Calculated properties

AlB2-type MgB2 (P6/mmm) by r2SCAN meta-GGA → Debye temperature from elastic constants 1068 K; vs experiment: Debye temperature = 750 K (calorimetric, from zero-field background analysis, specific heat)
GeC (P63/mmc), P = 2 GPa by MACE-MPA-0+D3(BJ) (machine-learned potential) → softest optical mode frequency at q = 0 (negative if unstable) -87.21 cm-1
TaNb2CN2 (P-6m2) by PET-MAD-S 1.6 (machine-learned potential) → GH 196.8 GPa, modulus of elasticity (Hill average) 473.7 GPa, elastic stiffness c11 525.5 GPa, elastic stiffness c12 141.3 GPa, elastic stiffness c13 90.59 GPa, elastic stiffness c33 713.9 GPa
NiFeMo4B4 (C2/m) by SevenNet-l3i5 (machine-learned potential) → GH 119.6 GPa, modulus of elasticity (Hill average) 317.0 GPa, Hill-averaged Poisson ratio 0.325, longitudinal sound velocity vl (polycrystalline) 7.311 km/s, vt (polycrystal) 3.721 km/s, Debye temperature from elastic constants 568.5 K
GeZr2O6 (C2) by DFT (PBEsol) → mean Zr-site bond distance (CN = 4) 1.983 Å
TaLaO4 (Cmc21), -3.6% biaxial strain parallel to (001) by DFT (PBE) (remark: doubtful) → hole conductivity effective mass (directional harmonic mean) 1.587 mₑ
W2NbTa (P2/m), uniaxial strain ε = -2% along [100] by PET-MAD-S 1.6 (machine-learned potential) → volume per atom 17 Å³ per atom
orthorhombic SiS2 by PBE+D3(BJ) (remark: without LO-TO splitting) → highest-frequency Γ mode without LO–TO splitting 612 cm-1; vs experiment: highest zone-centre phonon = 630 cm⁻¹ (bulk chain structure of edge-sharing tetrahedra, Raman)
GaAlP2 (P-4m2), uniaxial strain ε = -0.75% along [110] by DFT (PBE) (remark: without LO-TO splitting) → highest-frequency Γ mode without LO–TO splitting 425 cm-1
MoW2O9 (Cmmm), +3.6% (001) biaxial strain, out-of-plane dimension fixed by DFT (PBE) → strain energy Es 50.37 meV/atom, avg. in-plane stress (+ = tension) 13.67 GPa
CoRuMo2 (P4/mmm) by DFT (PBE) → volume per atom 14 Å³ per atom
InAgAsCl (I212121) by PET-OMat-S (machine-learned potential) (remark: without LO-TO splitting) → highest-frequency Γ mode without LO–TO splitting 239 cm-1
Cs2CuBiF6 (P4/mmm) by PBE+D3 (remark: doubtful: it includes the strain energy of another functional's geometry) → enthalpy of formation -2.3 eV/atom
ZrOS (P-4m2), P = 15 GPa by DFT (PBEsol) → volume per atom 15 Å³ per atom; vs experiment: ZrOS (P213) at ambient pressure: volume = 15.40 Å³/atom (diffraction)
MoGa2 (P63/mmc) by PW91 → volume per atom 17 Å³ per atom
Cr2In2K2O7 (P-3m1) by PBE+U → enthalpy of formation -1.7 eV/atom